Crystal  Symmetry  System  Functional  Remark  Result  measured
InGaO3  R3c  -  DFT (r2SCAN)  -  V/N 11.0 A^3/atom  InGaO3 (P63/mmc): volume 11.42 Å³/atom (diffraction)
BaPbF2I2  R-3m  -  DFT (PBE)  -  CBM effective mass 0.75 m_0  -
Sc3In2N5  R-3m  (0001) in-plane biaxial strain of +1.2%  PET-OMAD-S (machine-learned potential)  -  V/N 11.9 A^3/atom  -
TiGeSi2O8  P3m1  10 GPa  rigid-ion Morse (force field)  -  V/N 18.0 A^3/atom  -
HfVO4  P-4m2  -  MACE-MPA-0 (machine-learned potential)  -  V/N 10.5 A^3/atom  -
CdZnSnO4  Pmc21  4 GPa  DFT (PBE)  doubtful  hole conductivity effective mass (directional harmonic mean) 2.330 m_0  -
hawleyite (CdS)  -  -1.5% (110) biaxial strain, out-of-plane dimension fixed  Stillinger-Weber (force field)  -  strain energy E_s 5.394 meV atom⁻¹; average of the two in-plane principal stresses (tension taken as positive) -2.382 GPa  -
CdZnSSe  P3m1  uniaxial [0001] strain of +3.6%  DFT (PBEsol)  -  hole conductivity effective mass (directional harmonic mean) 0.198 m_0; strain energy E_s 8.542 meV atom⁻¹; σ (uniaxial, tension positive) 3.395 GPa  -
ScLaBiTiO6  R3  -  DFT (PBEsol)  -  ΔH_f -2.88 eV per atom  -
TaTiRe2  P2/m  -  DFT (PBEsol)  -  near-Fermi-level density of states (DOS, window half-width ≈ 0.2 eV) 0.518 states/eV per atom  -
rock salt SnS  Fm-3m  (001) in-plane biaxial strain of -1%  SevenNet-l3i5 (machine-learned potential)  -  strain energy E_s 2.214 meV atom⁻¹; average of the two in-plane principal stresses (tension taken as positive) -1.451 GPa  -
NbSiC2  P-4m2  -  DFT (r2SCAN)  -  DOS at E_F 0.665 states/eV per atom; average electron speed at the Fermi level 3.455 10⁵ m/s  -